r²SCAN run on Hf32CuC28S8 in P3m1, #156 finished: cell volume per atom = 14 Å3/atom
r²SCAN run on Zr2Ti2N3 in R-3m finished: degree of elongation of the equilibrium particle shape = 1.06, ECS flatness = 1, area fraction of the dominant facet family in the Wulff shape = 91 %, surface energy weighted by Wulff facet area fractions = 1.70 J m-2, formation energy of a 5-nanometer particle = -1.506 eV atom⁻¹, equilibrium morphology sphericity = 0.83
r²SCAN+rVV10 run on CsW3S7 in C2, #5, (001) facet finished: specific surface energy = 0.1 J m-2
r²SCAN run on Hf2GeSi3 in I-4m2, #119 finished: density = 8.58 g/cm³, energy above the convex hull of competing phases = 33 meV atom⁻¹, cohesive energy of the solid = 5.64 eV atom⁻¹, density of states at the Fermi energy = 0.22 per eV per atom
r²SCAN run on Li5TlO4 in P4_2/nmc, #137 finished: density = 4.91 g/cm³, energy above the convex hull of competing phases = -24 meV atom⁻¹, cohesive energy of the solid = 3.85 eV atom⁻¹
HSE06 with spin-orbit coupling where it matters, averaged at 300 K, over all directions run on ZnBeS2 in Pmn21 finished: ⟨m_h*⟩ (HSE06) = 0.67 m_0
GGA-PBEsol run on ScNbN2 in R-3m, #166 finished: total magnetic moment per atom = 0.0 μB per atom
r²SCAN run on LuZr2NiPt2Sn2Bi in C2221, (011) surface, no spin finished: specific surface energy = 1.7 J m-2
r²SCAN run on LiGaSe2 in Pna21 finished: cell volume per atom = 23 Å3/atom; vs experiment: volume = 22.98 Å³/atom (diffraction)
DFT-LDA run on HfAuIn in F-43m, #216 finished: shear modulus G = 60 GPa, Young's modulus E = 158 GPa
HSE run on NaAg3Ti2O6 in C2/m, #12 finished: total magnetic moment per atom = 0.0 μB per atom
r²SCAN run on Mg13TeS12 in C2/m, #12 finished: incompressibility = 71 GPa
r²SCAN run on Zr32N43 in C2/m, #12 finished: incompressibility = 184 GPa
the study of a defect (r²SCAN+rVV10, against HSE06's band edges) run on Se8S in C2, #5, hydrogen interstitial defect finished: E_form (mid-gap Fermi level, growth conditions favoring the defect) = 1.27 eV
r²SCAN run on ScTiN2 in I4_1/amd, #141 finished: E_form = -2.0 eV atom⁻¹
r²SCAN run on CdZnGaAsS2 in P3m1, #156 finished: shallow-donor binding energy in the hydrogenic effective-mass approximation = 14.6 meV, donor Bohr radius = 45.9 Å, static dielectric constant for point-charge screening = 10.7
r²SCAN run on WTc3C2 in P-6m2, #187 finished: E_form = -0.1 eV atom⁻¹
HSE run on Ni2CuH3 in I4/mmm finished: theoretical E_gap = 0.0 eV
r²SCAN run on CaPd9Hg2 in R-3m, #166, (10-11) facet finished: specific surface energy = 1.2 J m-2
r²SCAN run on Zr3Ge2AsSeS2 in P-4m2, #115 finished: total magnetic moment per atom = 0.0 μB per atom
r²SCANh run on Mg24Cd6AuGaS32 in P-43m finished: theoretical SOC-corrected band gap = 2.30 eV, density = 2.88 g/cm³, energy above the convex hull of competing phases = 45 meV atom⁻¹
r²SCAN run on Pd6TlBi11 in Cm, #8 finished: shear modulus G = 16 GPa, Young's modulus E = 45 GPa
r²SCAN run on Cu7InAl6O14 in R-3, (12-32) surface finished: VBM depth below vacuum = 4.7 eV
HSE run on Ag3Al2Si3BO12 in P21 finished: E_form = -2.3 eV atom⁻¹